When Te2Ti (P-3m1) is measured, the volume is 26.76 Å³/atom (diffraction). MACE-MPA-0 (machine-learned potential) gives Te₂Ti [Fd-3m] a volume of 28 Å³/atom.
HISS predicts that TaRhNi [P63/mmc] has a theoretical band gap of 0.0 eV.
SevenNet-0 (machine-learned potential) predicts that N₂TaTiZr₂ [Amm2] has a formation energy of -1.2 eV/atom.
DFT-PBEsol gives MgIrGa [I4mm] (-1% biaxial strain in the (001) plane) (remark: without LO-TO splitting) a highest zone-center phonon of 320 cm-1.